| compound | space group | case | method | remark | result | observed |
|---|---|---|---|---|---|---|
| CoNiSi2 | P21 | (100) surface, 8.9 Å film | DFT (PBE) | - | average nearest-neighbor distance ⟨d_NN⟩ 2.272 Å; slab thickness between the outermost nuclei 7.925 Å; minimum nearest-neighbour distance 2.216 Å | - |
| In3As2Sb(11-20) surface | No. 156 | thickness t = 8.8 Å | DFT (PBE) | - | electron affinity χ 3.96 eV | - |
| Zr3CN2 | No. 164 | neutral N vacancy, 24-atom supercell | DFT (PBEsol) | - | electronic density of states near the Fermi level (within about 0.4 eV) 0.302 states/eV per atom | - |
| Ag5Pb2O6 | No. 162 | neutral O vacancy, 26 atoms per supercell, pure elements as reference | r2SCAN meta-GGA | - | E_form 2.15 eV | - |
| ordered Si0.5Ge0.25Sn0.25(11-20) surface | No. 160 | H-terminated 8.2 Å slab | HSE06 hybrid DFT | - | calculated E_gap 1.82 eV | - |
| copper(I) iodide | No. 156 | - | PBE+D3(BJ) | - | m_h* (harmonic average over directions) 0.624 m_0 | CuI (F-43m): hole mass 1.4 m_e (from emission band temperature shift, exciton-electron collision emission) |
| α-germanium telluride(11-20) surface | - | thickness t = 8.5 Å | SevenNet-0 (machine-learned potential) | - | γ_surf 0.25 J m-2 | - |
| TiTaGe2Si2(110) surface | No. 22 | thickness t = 6.3 Å | r2SCAN meta-GGA | doubtful: it includes the strain energy of another functional's geometry | γ_surf 1.70 J m-2 | - |
| Au2Pb | No. 141 | - | r2SCAN meta-GGA | - | cell volume per atom 21.7 Å³/atom | Au2Pb (Fd-3m): volume 20.75 Å³/atom (diffraction) |
| TiTaSi4 | No. 5 | Zr on the Ti site, 1 out of 5 | DFT-LDA | - | electronic density of states near the Fermi level (within about 0.4 eV) 0.413 states/eV per atom | - |
| ordered Al0.5Ga0.5Sb | No. 115 | - | MS2 | doubtful: it includes the strain energy of another functional's geometry | alloy formation enthalpy from the F-43m parent compounds GaSb and AlSb 2.383 meV atom⁻¹ | - |
| Zr3C2N | No. 182 | - | optB86b-vdW | - | electronic density of states near the Fermi level (within about 0.4 eV) 0.312 states/eV per atom | - |